{"compound": "BiInS3", "space_group": "Pnma", "method": "HSE06", "lattice constant a [Å]": 9.436, "lattice constant b [Å]": 3.925, "lattice constant c [Å]": 13.32, "density [g/cm³]": 5.654, "mean distance to the nearest neighbour [Å]": 2.582, "shortest distance between two atoms [Å]": 2.551, "experiment": "BiInS3 (Pnma): a = 9.927, b = 3.889, c = 13.222 Å (film, 500 nm, X-ray diffraction, on the paper's own axes)"}
{"compound": "AlV6N", "space_group": "#148", "method": "r2SCAN", "density of states within about 0.4 eV of the Fermi level [states/eV per atom]": 0.890}
{"compound": "Zr3SiN", "space_group": "#63", "system": "(1 0 0) face, 3.4 Å thick film", "method": "LDA", "density of states within about 0.2 eV of the Fermi level [states/eV per atom]": 0.918}
{"compound": "HfBa2S2Se2", "space_group": "#139", "method": "BEEF-vdW", "calculated smallest direct gap [eV]": 0.816}